γ-Si3N4 (Fd-3m)
functional: PET-OMAD-S (machine-learned potential)
energy relative to the I-43d structure: -7.13 meV/atom

CoCu (Cm, #8)
functional: SevenNet-l3i5 (machine-learned potential)
remark: without LO-TO splitting
highest zone-center phonon frequency: 284 cm⁻¹

TaZrN₂ (P3m1, #156), at 3 GPa
functional: optB88-vdW
calculated band gap: 0.00 eV

BaSrNiF₆ (Aea2, #41)
functional: PBE+U
net magnetic moment: 0.22 μB per atom

Zn4SnSiO8 (I-4)
functional: rev-vdW-DF2
calculated band gap: 1.80 eV

Zn2STe (P3m1), -2.25% uniaxial strain along [1-100]
functional: HSE06@PBE
calculated band gap: 0.94 eV
measured: unstrained ZnS0.5Te0.5 (alloy): band gap = 2.36 eV

MnCoNi₂ (Pmm2, #25), -4.5% biaxial strain in the (001) plane
functional: AM05
calculated band gap: 0.00 eV

NaAgSe (I4/mmm, #139)
functional: LAK
remark: doubtful: the cell isn't fully relaxed
calculated smallest direct gap: 2.469 eV

Ga₂SiTe (P3m1, #156), +2% biaxial strain in the (0001) plane
functional: r2SCAN+rVV10
volume: 26.4 Å³ per atom

silver bismuth sulfide (P3m1, #156)
functional: rev-vdW-DF2
volume: 27.8 Å³ per atom
measured: AgBiS2 (P-3m1): volume = 22.79 Å³/atom (diffraction)

GaAlB₂N₄ (Cm, #8), -1% biaxial strain in the (100) plane
functional: r2SCAN+D3(BJ)
hole mass (harmonic mean over directions): 0.743 m_e
energy relative to the unstrained cell: 3.336 meV/atom
mean in-plane stress, positive in tension: -6.357 GPa

Li₂BiAsF₁₂ (P1̄, #2), -0.5% uniaxial strain along [001]
functional: DFT (PBE)
energy relative to the unstrained cell: 0.173 meV/atom
uniaxial stress, positive in tension: -0.122 GPa

germanium selenide, isolated sheet
functional: DFT-LDA
remark: doubtful
ionization potential: 6.10 eV

Ni2PI (Pmn21)
functional: DFT (PBE)
density of states within about 0.2 eV of the Fermi level: 0.603 states/eV per atom

ordered Ge₀.₇₅Si₀.₂₅ (R3̄m, #166)
functional: HSEsol
calculated band gap: 0.82 eV

bcc palladium
functional: LDA (VWN)
density of states within about 0.2 eV of the Fermi level: 1.343 states/eV per atom
mean Fermi velocity: 4.590 10⁵ m/s